Calculated properties

Within PBEsol+DMFT, FePtPd3Ir3 (Pmm2) is found to have a calculated bandgap energy of 0.00 eV.
Within DFT-HSE06, TiVCr2N4 (Pmmm) (remark: doubtful) is found to have a calculated bandgap energy of 0.00 eV.
the calcium molybdenum oxide Ca$_{2}$MoO$_{5}$ (C2, #5) was studied in DFT (LDA), where its calculated bandgap energy equals 2.96 eV.
Th3P4-type Sm$_{3}$S$_{4}$ (constrained to the La$_{3}$S$_{4}$ lattice) was studied in HISS, where its calculated bandgap energy equals 0.00 eV.
Mg3HgZnS5 (R3m) (+1.5% biaxial strain in the (11-20) plane) was studied in DFT-r2SCAN, where its calculated bandgap energy equals 1.52 eV.
Zr$_{3}$Ti$_{3}$GaBi$_{2}$ intermetallic (P-62m, #189) (under biaxial strain of +0.8% in the (0001) plane) was studied in DFT-r2SCAN, where its calculated bandgap energy equals 0.00 eV.
BaCaAg2As2 (P-3m1) was studied in DFT-PBEsol, where its calculated bandgap energy equals 0.00 eV.
Within GW (G₀W₀@PBE), SbF3 (Fm-3m) is found to have a calculated bandgap energy of 4.84 eV. When SbF3 (Ama2) is measured, the optical gap is 4.3 eV (UV-vis-NIR absorption edge).
calcium carbide (CaC$_{2}$) (I4/mmm, #139) (at 6 gigapascals) was studied in DFT-HSE06, where its calculated bandgap energy equals 2.05 eV.
Within DFT (LDA), antiperovskite Sc$_{3}$InN (at 4.5 gigapascals) is found to have a calculated bandgap energy of 0.00 eV.
TiPt$_{3}$Li$_{2}$ intermetallic (Cmmm, #65) was studied in DFT-HSE06, where its calculated bandgap energy equals 0.00 eV.
Within DFT-HSE06, SrAu$_{2}$GeO$_{4}$ (I222, #23) (under uniaxial strain of -2% in the [010] direction) is found to have a calculated bandgap energy of 1.38 eV.